1. Zn4Cd4Se7Te (space group Pmm2), [001], [100] shear strain component = +3%: mBJ calculated band gap 1.92 eV
2. Pd2Zr2La (space group I4/mmm): r2SCAN+rVV10 calculated band gap 0.00 eV
3. CdAu2SiTe4 (space group I-42m): r2SCAN bulk modulus 52 GPa
4. V2Mg2SrO8 (space group R3m): PBE0 calculated smallest direct gap 5.484 eV
5. MgK2Br2Cl2 (space group I4/mmm): PBEsol static permittivity 8.6
6. CClF3 (space group Cmc2_1), P = 4 GPa: rVV10 volume 12.7 Å³ per atom
7. CrCoF6 (space group R-3): r2SCAN+rVV10 volume 11.2 Å³ per atom
8. SnMn2MgO6 (space group R3): PBEsol volume 10.6 Å³ per atom
9. BaInSiF (space group P4/nmm): PBEsol energy of formation -1.59 eV per atom
10. HfSn4S8Se2 (space group P3m1): mBEEF hole mass (harmonic mean over directions) 0.356 m_e
11. PbZn7Se7Te (space group P3m1): HSE06 calculated band gap 1.00 eV
12. FePt3 (space group I4/mmm): HSE12s calculated band gap 0.00 eV
13. Zn6Sr (space group P4/mmm): r2SCAN (remark: doubtful) volume 19.7 Å³ per atom
14. SbAsTe3 (space group Pm), Pm atomic arrangement with 67% mixed pairs: Hartree-Fock (remark: doubtful: it includes the strain energy of another functional's geometry) energy relative to the P21/m order -29.04 meV/atom
15. GaAlBAs3 (space group Cm): HSE06 (remark: doubtful) mean electron mass 0.33 electron masses
16. CuIrN4 (space group Cmmm): HISS volume 9.9 Å³ per atom
17. Mo3Al2Nb3 (space group Immm): MACE-MPA-0 (machine-learned potential) (remark: without LO-TO splitting) top optical phonon 300 cm⁻¹
18. HfMoW2Si4 (space group Pmmm): OFR2 density of states within about 0.2 eV of the Fermi level 0.575 states/eV per atom
19. Sc3Y3P2As3Sb (space group Cm): PBEsol volume 22.0 Å³ per atom
20. Cd3S2Te (space group Cm), (001) plane strained biaxially by +4.5%: HSE06 longest distance from S to its first shell of neighbours 2.713 Å, strain normal to the (001) plane -3.465 %
21. Al2Cu3Y (space group Cmmm): PET-OMat-S (machine-learned potential) (remark: without LO-TO splitting) top optical phonon 409 cm⁻¹
22. RuSc6Se2 (space group P-62m): mBEEF volume 20.2 Å³ per atom
23. SnO2 (space group P1): HSE03 calculated smallest direct gap 3.754 eV [experiment: SnO2 (rutile, P42/mnm): band gap 3.8 eV (powder, UV-vis-NIR diffuse reflectance)]
24. MnAgGa2 (space group P4/mmm): MACE-MPA-0 (machine-learned potential) shear modulus (Hill average) 19.22 GPa, Young's modulus (Hill average) 53.55 GPa, elastic constant C11 157.4 GPa, elastic constant C12 41.52 GPa, elastic constant C13 63.94 GPa, elastic constant C33 105.0 GPa